First-principles data

WC run on Nb7Co6 (space group R-3m), at 16 GPa finished: electronic density of states near the Fermi level (within about 0.4 eV) = 1.002 states/eV per atom
PBEsol run on Y2GaAl4Si (space group Amm2, orthorhombic), +0.75% biaxial strain in the (001) plane finished: electronic density of states near the Fermi level (within about 0.2 eV) = 0.245 states/eV per atom, E_strain = 0.532 meV atom⁻¹, average in-plane stress (σxx + σyy)/2 (tensile > 0) = 0.622 GPa
TASK run on ordered GeTe0.5S1.5 (space group C2, monoclinic) (remark: doubtful) finished: reciprocal of the direction-averaged inverse hole effective mass = 1.472 m0
r2SCAN run on RbIrSbO6 (space group P312, trigonal) finished: net magnetic moment μ = 0.33 μ_B/atom
HSE06 run on ordered SrS0.25Se0.75 (space group Cmmm, orthorhombic) finished: volume = 30.0 Å³/atom
MACE-MPA-0 (machine-learned potential) run on Cu2CoI4 (space group Fmm2, orthorhombic), +1.5% biaxial strain in the (001) plane finished: volume = 32.2 Å³/atom
r2SCAN run on Bi2WO6 (space group C2/m, monoclinic) finished: volume = 13.9 Å³/atom; vs observed: volume = 14.40 Å³/atom (diffraction)
HSE06 run on Ba4PBiSe (space group I4mm, tetragonal) finished: calculated band gap = 0.77 eV
PET-MAD-S 1.6 (machine-learned potential) run on AgAuZnSiS4 (space group I-4) finished: E_f = -0.51 eV per atom
mTASK run on SbAuF6 (space group Fm-3m) finished: CBM effective mass = 0.51 m0
HSE06+D3 run on NbOBr2 (space group C2, monoclinic) finished: calculated band gap = 1.89 eV
HSE06 run on RbAg2TlSe2 (space group Pmma, orthorhombic) finished: crystallographic density Dx = 6.391 g cm⁻³, mean distance to the closest neighbouring atom = 2.920 Å
PET-OMat-S (machine-learned potential) run on PbSi4C5 (space group Cm, monoclinic) finished: lowest zone-centre optic mode frequency (negative when imaginary) = 123.4 cm^-1
HSE06 run on MgInMnCl6 (space group P312, trigonal) finished: net magnetic moment μ = 0.45 μ_B/atom
MACE-MPA-0 (machine-learned potential) run on Al5N4P (space group I-4m2, tetragonal) finished: volume = 12.3 Å³/atom
r2SCAN run on Ga7N2As3Sb2 (space group R3m, rhombohedral), at 0.5 GPa finished: unit-cell edge length a = 3.869 Å, c-axis length = 67.55 Å, crystallographic density Dx = 5.598 g cm⁻³, mean distance to the closest neighbouring atom = 2.274 Å, shortest center-to-vertex distance in the N coordination polyhedron = 1.930 Å, largest N–ligand distance in the first coordination shell = 1.945 Å
PBEsol run on Cu3InSn3Bi (space group Pmm2, orthorhombic), at 3 GPa (remark: doubtful: the k-mesh, or the interpolation on it, may be too coarse) finished: electronic density of states near the Fermi level (within about 0.2 eV) = 0.352 states/eV per atom
optB88-vdW run on Sn3Ge7Si2 (space group Cm, monoclinic) finished: electronic density of states near the Fermi level (within about 0.4 eV) = 0.137 states/eV per atom
HSE12 run on Sr2Ag2PSb (space group P-6m2) (remark: doubtful) finished: calculated Eg^dir = 0.455 eV
HSE06 run on FeGa3 (space group P42/mnm, tetragonal), +1.5% uniaxial strain along [100], other dimensions held finished: calculated band gap = 0.95 eV
SevenNet-l3i5 (machine-learned potential) run on Ga5N3P2 (space group R3m), -1.5% biaxial strain in the (0001) plane finished: E_strain = 3.180 meV atom⁻¹, average in-plane stress (σxx + σyy)/2 (tensile > 0) = -2.254 GPa
RPA@PBEsol run on HfMnPt2 (space group P4/mmm) (remark: doubtful: it includes the strain energy of another functional's geometry) finished: E_f = -0.85 eV per atom
r2SCAN run on Sr2CuPd3P4 (space group P-4m2), -3% biaxial strain in the (001) plane finished: out-of-plane strain normal to (001) = 3.471 %
PBEsol run on Na2SrSe2 (space group P-3m1, trigonal), +1% biaxial strain in the (11-20) plane finished: CBM effective mass = 0.21 m0
PBEsol run on InAlSb2 (space group R3m), +2% biaxial strain in the (0001) plane (remark: doubtful: the gap is so narrow that the bands may be inverted) finished: CBM effective mass = 0.03 m0
PBEsol run on MgMnF6 (space group Fm-3m), spins up-down-up-down finished: maximum atom-resolved spin moment = 2.311 μB, E − E(FM start) = -4.200 meV per Mn atom
HSE06+BSE run on K2Zr2O5 (space group C2/m, monoclinic) (remark: doubtful: the result may have an error that comes from the set-up or the analysis) finished: first bright exciton energy EX = 4.515 eV
PET-OMAD-S (machine-learned potential) run on A15 Nb3Al, at 4.5 GPa finished: volume = 16.5 Å³/atom
r2SCAN run on MgRhCo2C (space group P4/mmm, tetragonal), +1.5% biaxial strain in the (001) plane finished: net magnetic moment μ = 0.45 μ_B/atom
PBEsol run on In4AuSb5 (space group R-3m, rhombohedral) finished: calculated band gap = 0.00 eV
Stillinger-Weber (force field) run on Hg5ZnSe5Te (space group P3), +2% biaxial strain in the (0001) plane finished: E_strain = 6.140 meV atom⁻¹, average in-plane stress (σxx + σyy)/2 (tensile > 0) = 1.729 GPa
vdW-DF2 run on Cs2TlAlCl6 (space group Fm-3m, cubic) finished: bulk modulus B = 28 GPa